Crystal	Space group	experimental value	Theory	Remark	Result
cobalt monoxide	C2/m	CoO (Fm-3m): formation enthalpy -57.5 kcal/mol (291 K)	r2SCAN+U+rVV10	-	E_form -1.12 eV atom⁻¹
EuMg2Sb2	P-3m1	saturation moment per atom 1.4 μB (trigonal CaAl2Si2-type, single crystal, in a saturating field, 1.8 K, isothermal magnetization up to 5.5 T)	r2SCAN+rVV10	the magnetic order is undecided	magnetization M 0.00 μ_B/atom
AcBiTe	I4/mmm	-	DFT-HSE06	-	theoretical band gap 0.00 eV
DyLiS2	P6_3mc	-	PBEsol, harmonic	-	lowest Γ-point optical phonon frequency (PBEsol, negative if imaginary) 25 1/cm; PBEsol wavenumber of the highest mode at q = 0 with no LO-TO correction 383 1/cm; minimum phonon wavenumber over wave vectors that double the unit cell (DFT-PBEsol, negative when imaginary) 18 1/cm; PBEsol frequency of the most unstable phonon mode (negative, or 0 if no mode is unstable) 0 1/cm; upper edge of the PBEsol phonon spectrum 383 1/cm; centroid of the PBEsol phonon density of states 194 1/cm